First-principles data

At the rev-vdW-DF2 level, Pb5C4Ge (space group R3m) shows a formation energy per atom of 1.3 eV per atom. At the GGA-PBEsol level, NaW2O6 (space group Fm-3m) shows a length of lattice vector a of 7.685 Å, a mass density of 7.122 g/cm³ and an average nearest-neighbor distance of 2.010 Å. At the GGA-PBEsol level, GaScO3 (space group R3) shows a bulk modulus B0 of 163 GPa. At the PBE+U level, VNO5 (space group P4/n) shows a length of lattice vector a of 5.599 Å and a c-axis lattice parameter of 5.912 Å. As measured, CoSi2 (Fm-3m) at ambient pressure has a volume of 12.87 Å³/atom (diffraction). At the GGA-PBEsol level, fluorite-type CoSi2 (space group Fm-3m) (at 4 GPa) shows a volume per atom of 12 A^3/atom. According to optB88-vdW, SrNi2Ge2 (space group I4/mmm) has a DOS within ~0.2 eV of EF of 0.655 states/eV per atom. According to PBE+D4, In6PAs5 (space group Pm) ([001]–[100] shear strain: +1.5%) has a strain energy of 0.437 meV/atom and a shearing stress of 0.326 GPa. According to GGA-PBE, ordered Sn0.2Si0.3Ge0.5 (space group I-4m2) (remark: doubtful: it includes the strain energy of another functional's geometry) has a formation energy per atom of 0.1 eV per atom.